Computed values

## intermetallic NiCu2Al (F-43m), under 3 GPa pressure
rVV10 results
cell volume per atom: 12.0 Å^3/atom

## indium gallium aluminum arsenide In2Ga2AlAs5 (F222), Imm2 ordering, 0% unlike pairs
MACE-MPA-0 (machine-learned potential) results
cell volume per atom: 25.9 Å^3/atom

## ordered Bi2Te0.5Se0.5 (P-3m1)
SevenNet-0 (machine-learned potential) results
cell volume per atom: 34.6 Å^3/atom

## Cd4Hg2SSe5 (P3m1), -0.8% biaxial strain in the (11-20) plane
PBE results
cell volume per atom: 29.2 Å^3/atom

## ordered W0.5Mo0.5Si2 (C2/m), +2.25% (001) biaxial strain
MACE-MPA-0 (machine-learned potential) results
cell volume per atom: 14.0 Å^3/atom

## Ta6PbSn (Pm-3)
PBE results
cell volume per atom: 19.1 Å^3/atom

## tin iron niobium oxide Sn2FeNbO6 (P4/mmm)
MACE-MPA-0 (machine-learned potential) results
cell volume per atom: 13.2 Å^3/atom

## ScH2F (P4/mmm)
AM05 results
cell volume per atom: 15.2 Å^3/atom

## RuFe4B2P (I4/mcm)
PBE results
cell volume per atom: 10.0 Å^3/atom

## lanthanum lutetium aluminum oxide La2LuAlO6 (C2/m), uniaxial strain ∥ [001]: -1.6%
PBE+D3 results
cell volume per atom: 12.8 Å^3/atom

## boron nitride (BN) (Fmm2), -1.2% (010) biaxial strain
r²SCAN+rVV10 results
cell volume per atom: 8.7 Å^3/atom
expt.: unstrained BN (F-43m): volume 5.91 Å³/atom (diffraction)

## ordered Zr0.5Ti0.5S2 (R-3m)
r2SCAN results
cell volume per atom: 18.1 Å^3/atom